Calculated properties

r²SCAN run on La6Ni2Ir (P21/c) finished: mean atomic volume = 30 A^3/atom
r²SCAN run on Sc2PdPt (P4/mmm) finished: mean atomic volume = 18 A^3/atom
r²SCAN run on Pt6Al2B (Fm-3m) finished: mean atomic volume = 14 A^3/atom
r²SCAN run on MnFeN2 (R3m) finished: mean atomic volume = 11 A^3/atom
r²SCAN run on Li2PdSe2 (Cmc21) finished: mean atomic volume = 20 A^3/atom
r²SCAN+rVV10 run on In2BiSe (I41/amd) finished: mean atomic volume = 27 A^3/atom
r²SCAN run on Li4PtHgGe2 (P-4m2) finished: mean atomic volume = 15 A^3/atom
r²SCAN run on Li6Mg3Zn (P21/m) finished: mean atomic volume = 19 A^3/atom
r²SCAN run on Nd4Si3S12 (R3c) finished: mean atomic volume = 22 A^3/atom
r²SCAN+U+rVV10 run on Cr(NH3)2HP2O7·3H2O (P-1) finished: mean atomic volume = 9 A^3/atom
r²SCAN+rVV10 run on C7H5FO2 (P21/c) finished: mean atomic volume = 9 A^3/atom
r²SCAN run on SrGeWO6 (P312) finished: mean atomic volume = 13 A^3/atom
r²SCAN run on AgZn3 (Imm2) finished: mean atomic volume = 15 A^3/atom
r²SCAN run on Sc4Pd2Ag (R-3m) finished: mean atomic volume = 20 A^3/atom
r²SCAN+rVV10 run on Ba2SrSb2 (P4/mbm) finished: mean atomic volume = 40 A^3/atom
r²SCAN+U run on CrPoO2 (R-3m) finished: mean atomic volume = 15 A^3/atom
r²SCAN+rVV10 run on Cs2ScGaS4 (Fddd) finished: mean atomic volume = 32 A^3/atom
r²SCAN+rVV10 run on BaCu2SnSe4 (I222) finished: mean atomic volume = 27 A^3/atom [experiment: BaCu2SnSe4 (Ama2): volume 26.37 Å³/atom (298 K, diffraction)]
r²SCAN run on BaCoGa2 (Cmcm) finished: mean atomic volume = 23 A^3/atom
r²SCAN run on La3Ni4Cu2 (C2/m) finished: mean atomic volume = 19 A^3/atom
r²SCAN+U+rVV10 run on FePdBr5 (C2/c) finished: mean atomic volume = 31 A^3/atom
r²SCAN+rVV10 run on C9H3N3 (C2/c) finished: mean atomic volume = 13 A^3/atom [experiment: volume 13.50 Å³/atom (153 K, diffraction)]
r²SCAN+U run on SrCdCoF6 (P-31c) finished: mean atomic volume = 15 A^3/atom
r²SCAN run on KBi(NH3) (Cm) finished: mean atomic volume = 18 A^3/atom
r²SCAN run on La2PdSi (P21/m) finished: mean atomic volume = 26 A^3/atom
r²SCAN+rVV10 run on Tl2BaSnSe4 (I-42m) finished: mean atomic volume = 30 A^3/atom
r²SCAN run on V3Rh4Pt (Pmma) finished: mean atomic volume = 14 A^3/atom
r²SCAN run on ScFe3Si2 (P6/mmm) finished: mean atomic volume = 13 A^3/atom
r²SCAN run on Zr5Co4Pt (P4/mmm) finished: mean atomic volume = 17 A^3/atom
r²SCAN run on SrZr4N6 (Cmcm) finished: mean atomic volume = 13 A^3/atom
r²SCAN run on Ti2CoNi (P4/mmm) finished: mean atomic volume = 13 A^3/atom
r²SCAN run on Ag14AuIn (Amm2) finished: mean atomic volume = 18 A^3/atom